DFT results

With HSE06, we obtain for Ge2Sc2S5 in No. 164 (lattice parameters set to Ge2Ga2S5 values) a computed direct band gap of 1.284 eV.

With PBEsol, we obtain for ordered Cd0.2Zn0.8S in No. 160 (-1.2% isotropic strain within the (10-10) plane) a computed direct band gap of 1.557 eV. Experimentally, Cd0.2Zn0.8S (alloy, F-43m) has a band gap of 3.25 eV (film, 190 nm, optical absorption).